We ran GFN1-xTB (tight binding) on Si2CGe in Pmm2 and found that its electronic density of states near the Fermi level (within about 0.4 eV) is 0.164 states/eV per atom.

When Se substituting for As in InAs in Imm2 (under +3% of biaxial strain in the (110) plane, 1 in 16) is calculated with LAK, the computed energy gap between occupied and unoccupied states is 0.000 eV.

When a 2D slab of 3R-MoS2 in R3m (3-layer) is calculated with non-SCC DFTB+LJ (tight binding), the computed minimum direct band gap is 2.198 eV.

When a (100) slab of Nb2CN in Imm2 (8.9 Å slab) is calculated with r2SCAN meta-GGA, the surface energy per unit area is 2.84 J m⁻².

We ran DFT (PBE) on a neutral tellurium-on-lead antisite (TePb) in Pb2TeO5 in C2/c (32-atom supercell, elemental reference states) (remark: doubtful: it includes the strain energy of another functional's geometry) and found that its defect formation energy is 2.35 eV.

We ran r²SCANh on a neutral scandium-on-indium antisite (ScIn) in InScYN3 in P3m1 (calculated in a cell of 24 atoms) and found that its computed max. energy gap near EF is 2.022 eV and its computed energy gap between occupied and unoccupied states is 2.022 eV.

We ran DFT (PBE) on the (100) surface of CuInSe2 in Pmn21 (6.2 Å film) and found that its electron affinity χ is 4.37 eV. In the lab, CuInSe2 (chalcopyrite, I-42d) shows an electron affinity of 4.58 eV (300 K).

We ran MACE-MPA-0 (machine-learned potential) on ScLuSiGeO7 in P1 and found that its compression modulus is 145 GPa.

We ran HSE06@PBE on a 2D slab of 2H-WS2 (3-layer) and found that its computed bandgap is 1.78 eV. Experiment gives WS2 (monolayer, P63/mmc) an optical gap of 2.01 eV (monolayer, 295 K, photoluminescence).

When W2Ta2O11 in R-3m is calculated with PBE+D3(BJ), the enthalpy of formation is -2.46 eV/atom.

When a 2D slab of BiTeI in P63mc (2-layer) is calculated with PBE0@PBE (remark: doubtful), the electron affinity χ is 3.50 eV.

We ran DFT (PBEsol) on the neutral sodium self-interstitial (Na_i) in antifluorite Na2Te (calculated in a cell of 24 atoms) and found that its max. displacement of host atoms is 0.131 Å.